First-principles data

We ran BEEF-vdW on AlSrLiF$_{6}$ (LiSAF) and found that its G$_{iso}$ is 29.4 GPa, its polycrystalline Young's modulus E is 75.5 GPa, its isotropic Poisson's ratio is 0.282, its elastic constant C$_{11}$ is 96.4 GPa, its elastic constant C$_{12}$ is 34.9 GPa and its elastic constant C$_{13}$ is 40.7 GPa. When it is measured, the Young's modulus is 109 GPa (trigonal, 300 K).

We ran PBE0 on BaV$_{2}$O$_{6}$·H$_{2}$O [P2$_{1}$2$_{1}$2$_{1}$] and found that its G$_{iso}$ is 16.6 GPa, its polycrystalline Young's modulus E is 41.7 GPa, its isotropic Poisson's ratio is 0.258, its elastic constant C$_{11}$ is 58.6 GPa, its elastic constant C$_{12}$ is 24.2 GPa and its elastic constant C$_{13}$ is 19.0 GPa.

When Pb$_{2}$KCl$_{5}$ [P2$_{1}$/c] is calculated with r2SCAN+rVV10 (remark: it relaxed far from the starting structure), the G$_{iso}$ is 13.5 GPa, the polycrystalline Young's modulus E is 35.1 GPa, the isotropic Poisson's ratio is 0.299, the elastic constant C$_{11}$ is 49.8 GPa, the elastic constant C$_{12}$ is 23.4 GPa and the elastic constant C$_{13}$ is 23.9 GPa. When it is measured, the shear modulus is 11.1 GPa (G55, approximate) and the Young's modulus is 29.9 GPa (single crystal, E1, along axis 1, approximate).

When zircon-type TmPO$_{4}$ is calculated with r2SCAN+D3, the G$_{iso}$ is 77.2 GPa, the polycrystalline Young's modulus E is 201 GPa, the isotropic Poisson's ratio is 0.302, the elastic constant C$_{11}$ is 322 GPa, the elastic constant C$_{12}$ is 35.1 GPa and the elastic constant C$_{13}$ is 109 GPa. As measured, it has a Young's modulus of 162 GPa (polycrystal, 98% dense) and a Poisson's ratio of 0.303 (polycrystal, 98% dense).

When zinc blende CuI is calculated with HSE06+D3, the G$_{iso}$ is 14.4 GPa, the polycrystalline Young's modulus E is 39.1 GPa, the isotropic Poisson's ratio is 0.358, the elastic constant C$_{11}$ is 56.5 GPa, the elastic constant C$_{12}$ is 40.4 GPa and the elastic constant C$_{13}$ is 40.4 GPa. Experimentally, it has a C11 of 45.1 GPa (sphalerite) and a C12 of 30.7 GPa (sphalerite).

We ran optB86b-vdW on rock salt LaS [Fm$\bar{3}$m] and found that its G$_{iso}$ is 41.3 GPa, its polycrystalline Young's modulus E is 107 GPa, its isotropic Poisson's ratio is 0.294, its elastic constant C$_{11}$ is 213 GPa, its elastic constant C$_{12}$ is 23.4 GPa and its elastic constant C$_{13}$ is 23.4 GPa.

We ran vdW-DF3-opt2 on zinc blende CdSe [F$\bar{4}$3m] and found that its G$_{iso}$ is 14.1 GPa, its polycrystalline Young's modulus E is 38.6 GPa, its isotropic Poisson's ratio is 0.369, its elastic constant C$_{11}$ is 59.4 GPa, its elastic constant C$_{12}$ is 43.8 GPa and its elastic constant C$_{13}$ is 43.8 GPa. In the lab, CdSe (F-43m) shows a Young's modulus of 53 GPa (film, on GaSb (211)B substrate, nanoindentation). In the lab, CdSe (P63mc) shows a shear modulus of 15.3 GPa and a Poisson's ratio of 0.37.

When beta-GaLiO$_{2}$ is calculated with rVV10, the G$_{iso}$ is 46.6 GPa, the polycrystalline Young's modulus E is 119 GPa, the isotropic Poisson's ratio is 0.280, the elastic constant C$_{11}$ is 169 GPa, the elastic constant C$_{12}$ is 68.8 GPa and the elastic constant C$_{13}$ is 52.6 GPa.

When YAG (Al$_{5}$Y$_{3}$O$_{12}$) is calculated with r2SCANh, the G$_{iso}$ is 116 GPa, the polycrystalline Young's modulus E is 290 GPa, the isotropic Poisson's ratio is 0.248, the elastic constant C$_{11}$ is 344 GPa, the elastic constant C$_{12}$ is 115 GPa and the elastic constant C$_{13}$ is 115 GPa. In the lab, it shows a shear modulus of 114 GPa (single crystal, 295 K, from measured single-crystal elastic constants), a Young's modulus of 283.6 GPa (ceramic), a Poisson's ratio of 0.246 (ceramic), a C11 of 333 GPa (cubic) and a C12 of 111 GPa (single crystal, 300 K).

We ran optB86b-vdW on skutterudite Ru$_{4}$LaP$_{12}$ and found that its G$_{iso}$ is 102 GPa, its polycrystalline Young's modulus E is 255 GPa, its isotropic Poisson's ratio is 0.246, its elastic constant C$_{11}$ is 302 GPa, its elastic constant C$_{12}$ is 100 GPa and its elastic constant C$_{13}$ is 100 GPa.

When zircon VGdO$_{4}$ is calculated with r2SCAN0, the G$_{iso}$ is 51.6 GPa, the polycrystalline Young's modulus E is 138 GPa, the isotropic Poisson's ratio is 0.336, the elastic constant C$_{11}$ is 253 GPa, the elastic constant C$_{12}$ is 45.3 GPa and the elastic constant C$_{13}$ is 88.7 GPa.

We ran B3LYP on pyrite FeS$_{2}$ [Pa$\bar{3}$] and found that its G$_{iso}$ is 119 GPa, its polycrystalline Young's modulus E is 261 GPa, its isotropic Poisson's ratio is 0.103, its elastic constant C$_{11}$ is 300 GPa, its elastic constant C$_{12}$ is 14.6 GPa and its elastic constant C$_{13}$ is 14.6 GPa. Measurements on it find a shear modulus of 125.7 GPa (pyrite, 298 K, Voigt-Reuss-Hill average), a Young's modulus of 286.8 GPa (pyrite, 298 K, average value), a Poisson's ratio of 0.137 (pyrite), a C11 of 361 GPa (pyrite, single crystal, 298 K) and a C12 of 31 GPa (single crystal, ultrasonic).

When rhombohedral FeBiO$_{3}$ is calculated with rev-vdW-DF2, the G$_{iso}$ is 37.5 GPa, the polycrystalline Young's modulus E is 101 GPa, the isotropic Poisson's ratio is 0.349, the elastic constant C$_{11}$ is 217 GPa, the elastic constant C$_{12}$ is 128 GPa and the elastic constant C$_{13}$ is 56.5 GPa. Experimentally, it has a C11 of 215 GPa (by acoustic pump-probe spectroscopy, on a single crystal).

We ran HSEsol on sursassite (Mn$_{2}$Al$_{3}$Si$_{3}$O$_{14}$H$_{3}$) and found that its G$_{iso}$ is 86.3 GPa, its polycrystalline Young's modulus E is 217 GPa, its isotropic Poisson's ratio is 0.258, its elastic constant C$_{11}$ is 237 GPa, its elastic constant C$_{12}$ is 97.7 GPa and its elastic constant C$_{13}$ is 89.2 GPa.

We ran DFT (PBE) on scheelite-type MoBaO$_{4}$ [I4$_{1}$/a] and found that its G$_{iso}$ is 23.1 GPa, its polycrystalline Young's modulus E is 60.7 GPa, its isotropic Poisson's ratio is 0.317, its elastic constant C$_{11}$ is 87.0 GPa, its elastic constant C$_{12}$ is 46.1 GPa and its elastic constant C$_{13}$ is 39.1 GPa.

We ran OFR2 on AlTa$_{2}$C MAX phase and found that its G$_{iso}$ is 125 GPa, its polycrystalline Young's modulus E is 313 GPa, its isotropic Poisson's ratio is 0.247, its elastic constant C$_{11}$ is 349 GPa, its elastic constant C$_{12}$ is 130 GPa and its elastic constant C$_{13}$ is 138 GPa. When it is measured, the shear modulus is 121 GPa (211 MAX phase), the Young's modulus is 292 GPa (211 MAX phase) and the Poisson's ratio is 0.2 (211 MAX phase).

We ran vdW-DF3-opt2 on rock salt PdH and found that its G$_{iso}$ is 39.4 GPa, its polycrystalline Young's modulus E is 110 GPa, its isotropic Poisson's ratio is 0.402, its elastic constant C$_{11}$ is 215 GPa, its elastic constant C$_{12}$ is 173 GPa and its elastic constant C$_{13}$ is 173 GPa.

When zircon-type ZrSiO$_{4}$ is calculated with BEEF-vdW, the G$_{iso}$ is 97.5 GPa, the polycrystalline Young's modulus E is 252 GPa, the isotropic Poisson's ratio is 0.292, the elastic constant C$_{11}$ is 368 GPa, the elastic constant C$_{12}$ is 54.1 GPa and the elastic constant C$_{13}$ is 141 GPa. In experiments on ZrSiO4 (I41/amd), the shear modulus is 98.5 GPa (zircon, 293 K, resonant ultrasound spectroscopy), the Young's modulus is 226 GPa (zircon, ceramic, 293 K, sintered thin rods), the Poisson's ratio is 0.25 (zircon, 298 K), the C11 is 423.7 GPa (zircon, single crystal, set iii of three), the C12 is 75.3 GPa (zircon, 293 K, resonant ultrasound spectroscopy) and the C13 is 154.2 GPa (zircon, single crystal, 298 K).

We ran DFT (PBEsol) on PbMg$_{2}$ [Fm$\bar{3}$m] and found that its G$_{iso}$ is 25.3 GPa, its polycrystalline Young's modulus E is 62.4 GPa, its isotropic Poisson's ratio is 0.233, its elastic constant C$_{11}$ is 67.5 GPa, its elastic constant C$_{12}$ is 24.7 GPa and its elastic constant C$_{13}$ is 24.7 GPa. When it is measured, the shear modulus is 28.4 GPa (Voigt average from measured stiffnesses), the Young's modulus is 68.2 GPa, the Poisson's ratio is 0.21, the C11 is 71.7 GPa and the C12 is 22.1 GPa.

When chalcopyrite SnCdAs$_{2}$ is calculated with r2SCAN+D4, the G$_{iso}$ is 25.7 GPa, the polycrystalline Young's modulus E is 67.1 GPa, the isotropic Poisson's ratio is 0.304, the elastic constant C$_{11}$ is 79.3 GPa, the elastic constant C$_{12}$ is 45.8 GPa and the elastic constant C$_{13}$ is 46.4 GPa. In the lab, SnCdAs2 (I-42d) shows a Young's modulus of 75 GPa.

When D03-ordered AlFe$_{3}$ is calculated with optB86b-vdW, the G$_{iso}$ is 80.1 GPa, the polycrystalline Young's modulus E is 210 GPa, the isotropic Poisson's ratio is 0.312, the elastic constant C$_{11}$ is 227 GPa, the elastic constant C$_{12}$ is 165 GPa and the elastic constant C$_{13}$ is 165 GPa. In the lab, it shows a Young's modulus of 141 GPa (D03, 298 K), a C11 of 179 GPa (sound velocities) and a C12 of 131 GPa (298 K).

When KAl$_{3}$S$_{2}$O$_{14}$H$_{6}$ [R$\bar{3}$m] is calculated with r2SCANh, the G$_{iso}$ is 53.1 GPa, the polycrystalline Young's modulus E is 125 GPa, the isotropic Poisson's ratio is 0.179, the elastic constant C$_{11}$ is 195 GPa, the elastic constant C$_{12}$ is 50.0 GPa and the elastic constant C$_{13}$ is 25.5 GPa.

We ran r2SCANh on A15 Mo$_{3}$Si [Pm$\bar{3}$n] and found that its G$_{iso}$ is 149 GPa, its polycrystalline Young's modulus E is 380 GPa, its isotropic Poisson's ratio is 0.272, its elastic constant C$_{11}$ is 525 GPa, its elastic constant C$_{12}$ is 155 GPa and its elastic constant C$_{13}$ is 155 GPa. Experiment gives it a Young's modulus of 295 GPa (A15) and a C11 of 505 GPa (single crystal, nanoindentation).

We ran rev-vdW-DF2 on A15 V$_{3}$Si [Pm$\bar{3}$n] and found that its G$_{iso}$ is 45.9 GPa, its polycrystalline Young's modulus E is 128 GPa, its isotropic Poisson's ratio is 0.395, its elastic constant C$_{11}$ is 237 GPa, its elastic constant C$_{12}$ is 185 GPa and its elastic constant C$_{13}$ is 185 GPa. In the lab, it shows a Young's modulus of 213 GPa (ultrasonic), a Poisson's ratio of 0.298, a C11 of 287.3 GPa (A15, single crystal, 298 K) and a C12 of 151 GPa (single crystal, 77 K, ultrasonic).